Task: estimate the MACE-MPA-0 (machine-learned potential) result for Pb₃La (Pm3̄m).
Answer: volume per atom 30.5 Å³ per atom
In the lab, it shows a volume of 30.16 Å³/atom (diffraction).

Task: estimate the PW91 result for Al₂ScYN₄ (C2).
Answer: hole effective mass (harmonic mean over directions) 0.432 m_e and E_rel (reference: Pmm2 ordering, 46% unlike pairs) 13.00 meV per atom

Q: What does PBEsol give for β-mercury sulfide (F4̄3m)?
A: The bulk modulus B is 60 GPa.
In the lab, HgS (P3221) shows a bulk modulus of 19.4 GPa (powder, high-pressure X-ray diffraction to 20 GPa).

Task: estimate the PBEsol result for Ti₂WHfO₈ (Cmm2).
Answer: a 6.595 Å, unit-cell parameter b 6.706 Å, c-axis length 6.041 Å, crystal density 7.285 g/cm³ and ⟨d_NN⟩ 1.962 Å

Q: What does PBEsol give for ZnCd₂MgTe₄ (P3m1)?
A: The volume per atom is 32.4 Å³ per atom.

Q: What does HSE06 give for magnesium chromate (I4₁/amd)?
A: The theoretical smallest valence-to-conduction band gap at the same k-point is 3.165 eV.

Task: estimate the PBEsol result for CuAgCl₂ (P3m1).
Answer: hole effective mass (harmonic mean over directions) 0.686 m_e, Voigt–Reuss–Hill shear modulus 5.24 GPa, E_Hill 15.15 GPa, stiffness matrix element C11 47.40 GPa and stiffness matrix element C12 37.73 GPa

Task: estimate the PBE+D3(BJ) result for ZrTiN2I2 (Pmm2).
Answer: volume per atom 22.2 Å³ per atom

Task: estimate the PBE result for beta-NiAl ((111) plane strained biaxially by +1.5%).
Answer: density of states within about 0.2 eV of the Fermi energy 0.433 states/eV per atom, mean carrier speed at the Fermi energy 7.151 10⁵ m/s, E_strain 5.717 meV per atom and ⟨σ_∥⟩ (tension positive) 5.030 GPa

Q: What does PBE give for TiMo (Cmmm)?
A: The a is 3.174 Å, the unit-cell parameter b is 4.667 Å, the c-axis length is 4.305 Å, the crystal density is 7.489 g/cm³, the ⟨d_NN⟩ is 2.674 Å and the shortest Ti–neighbor distance in the first coordination shell is 2.674 Å.

Task: estimate the PBEsol result for SnGeSi₄N₈ (Pm).
Answer: formation energy -0.76 eV atom⁻¹

Task: estimate the PET-OMat-S (machine-learned potential) result for In₃Y₂BN₆ (Cm) (remark: without LO-TO splitting).
Answer: highest Γ-point phonon frequency 1168 cm^-1